Simulation summary

compound & space group & system & functional & remark & result & observed \\
\hline
yttrium orthoaluminate & R-3c & (11-20) surface, d_slab = 10.5 Å & DFT-LDA & - & E_vac − E_VBM 6.76 eV & - \\
H2CdO2 & P-3m1 & point defect Ag(Cd), 25% Ag-doped & PBE+D3(BJ) & - & net spin magnetisation per cell 1 μB; largest local spin magnetic moment μ_spin 0.445 μB & - \\
Ni2P2S3Te3 & Cm & sheet, 1 layer & rev-vdW-DF2 & - & average nearest-neighbour interatomic distance 2.242 angstrom; vertical distance between the top and bottom atoms 3.226 angstrom; lattice parameter a 6.190 angstrom; lattice parameter b 11.28 angstrom & - \\
1T-tantalum disulfide & - & - & vdW-DF-cx & - & near-Fermi-level density of states (DOS, window half-width ≈ 0.4 eV) 0.445 states/eV per atom & - \\
ordered Ta0.5Nb0.5P & P-6m2 & (11-20) surface, d_slab = 10.0 Å & GGA-PBE & - & average nearest-neighbour interatomic distance 2.502 angstrom; extent of the slab's atomic coordinates along the surface normal 8.393 angstrom; minimum nearest-neighbour distance 2.461 angstrom & - \\
Hf3Se5Te & P3m1 & neutral point defect Vac(Hf) (site 1 of 3), cell size N_atoms = 36 & GGA-PBE & - & near-Fermi-level density of states (DOS, window half-width ≈ 0.4 eV) 0.203 states/eV per atom & - \\
wurtzite magnesium telluride & P63mc & (11-20) surface, d_slab = 6.8 Å & GGA-PBEsol & - & average nearest-neighbour interatomic distance 2.739 angstrom; extent of the slab's atomic coordinates along the surface normal 4.906 angstrom; minimum nearest-neighbour distance 2.717 angstrom & - \\
body-centered cubic gold & - & - & MACE-MPA-0 (machine-learned potential) & - & atomic volume 18.2 Å³ per atom & Au (Fm-3m): volume = 16.96 Å³/atom (diffraction) \\
L10 AgPd & - & - & DFT-LDA & - & atomic volume 15.0 Å³ per atom & - \\
zinc-blende aluminum phosphide & F-43m & point defect Cd(Al), 1 in every 27 substituted & GGA-PBEsol & doubtful & net spin magnetisation per cell 0.119 μB; largest local spin magnetic moment μ_spin 0.007 μB & - \\
PdNiGeSi & Pmn21 & (0 1 0) surface, d_slab = 17.2 Å & r²SCAN & - & surface energy σ 1.45 J/m^2 & - \\
Hf5NbC2N4 & P-3m1 & point defect Zr(Hf) (site 1 of 3), 6.67% Zr-doped & GGA-PBEsol & - & lattice parameter a 3.190 angstrom; lattice parameter c 15.58 angstrom; doped-site bond distance d_avg, averaged over the 6 nearest neighbours 2.289 angstrom; ΔV/V (per-atom volumes) 0.203 % & - \\